First-principles data

With OFR2, we obtain for D03 trimanganese silicide a volume of 10.9 Å^3/atom. In experiments on Mn3Si (Fm-3m), the volume is 11.71 Å³/atom (diffraction).

With RPBE, we obtain for Ba4B11O20F (Cmc21) (remark: it relaxed far from the starting structure) a volume of 13.2 Å^3/atom. Experiment gives Ba4B11O20F (Cmc21) a volume of 12.04 Å³/atom (296 K, diffraction).

With r2SCAN+D4, we obtain for Mn2Al3Si3O11(OH)3 (P21/m) a volume of 9.0 Å^3/atom. As measured, it has a volume of 9.33 Å³/atom (diffraction).

With rVV10, we obtain for TaCl5 (C2/m) a volume of 26.1 Å^3/atom. In experiments on TaCl5 (C2/m), the volume is 26.38 Å³/atom (193 K, diffraction).

Calculations on triiron silicide (Fm-3m) with r2SCAN+rVV10 yield a volume of 11.0 Å^3/atom. Experiment gives it a volume of 11.24 Å³/atom (diffraction).

With RPBE, we obtain for Li2EuGeS4 (I-42m) a volume of 21.9 Å^3/atom.

Calculations on α-niobium dioxide with DFT-PBE yield a volume of 12.0 Å^3/atom. In the lab, NbO2 (I41/a) shows a volume of 11.71 Å³/atom (diffraction).

With r2SCAN+D3, we obtain for potassium nonahydridorhenate (P-62m) a volume of 11.6 Å^3/atom. Measurements on it find a volume of 12.23 Å³/atom (diffraction).

With r2SCAN, at 300 K with vibrations, we obtain for chalcopyrite copper gallium diselenide (I-42d) a volume of 22.0 Å^3/atom. In experiments on it, the volume is 21.76 Å³/atom (293 K, diffraction).

Calculations on Rb2CuCl4 (Cmce) with HSEsol yield a volume of 27.9 Å^3/atom. In the lab, Rb2CuCl4 (Cmce) shows a volume of 28.70 Å³/atom (diffraction).

With MS2, we obtain for RbPb2Br5 (I4/mcm) a volume of 32.8 Å^3/atom. In the lab, it shows a volume of 32.05 Å³/atom (diffraction).

With HSE06+D3, we obtain for body-centered cubic tungsten a volume of 15.3 Å^3/atom. As measured, it has a volume of 15.85 Å³/atom (diffraction).

Calculations on BiSbTeSe2 (R3m) with DFT-PBE yield a volume of 32.1 Å^3/atom.

With vdW-DF3-opt2, we obtain for molybdenum sesquisulfide (P21/m) a volume of 16.3 Å^3/atom. Measurements on it find a volume of 16.48 Å³/atom (diffraction).

With r2SCAN0, we obtain for Pd2ZrSn (Fm-3m) a volume of 17.6 Å^3/atom.

With BLYP, we obtain for NaBa4Sb3O12 (Im-3m) a volume of 15.4 Å^3/atom. In experiments on it, the volume is 14.18 Å³/atom (298 K, diffraction).

Calculations on barium manganese arsenide (I4/mmm) with r2SCANh yield a volume of 23.9 Å^3/atom.

With rev-vdW-DF2, we obtain for Ba3Sr2Ti5O15 (C2/m) a volume of 12.4 Å^3/atom.

Calculations on alpha-cadmium phosphide (P42/nmc) with MS2 yield a volume of 23.5 Å^3/atom. Experiment gives Cd3P2 (Pn-3m) a volume of 22.25 Å³/atom (diffraction).

With DFT-PBEsol, we obtain for BaYb2CuO5 (Pnma) a volume of 13.0 Å^3/atom. In experiments on it, the volume is 13.28 Å³/atom (diffraction).

With optB86b-vdW, we obtain for silver orthoperiodate (R-3c) a volume of 13.7 Å^3/atom. In experiments on it, the volume is 13.63 Å³/atom (diffraction).

Calculations on Nb5Si3 (I4/mcm) with vdW-DF2 yield a volume of 17.1 Å^3/atom. Experimentally, Nb5Si3 (I4/mcm) has a volume of 15.91 Å³/atom (diffraction).

Calculations on Fe3Al2Si3O12 (Ia-3d) with vdW-DF3-opt2 yield a volume of 9.6 Å^3/atom. In the lab, it shows a volume of 9.57 Å³/atom (293 K, diffraction).

With BEEF-vdW, we obtain for C15 LaRu2 a volume of 19.4 Å^3/atom. In the lab, it shows a volume of 19.10 Å³/atom (diffraction).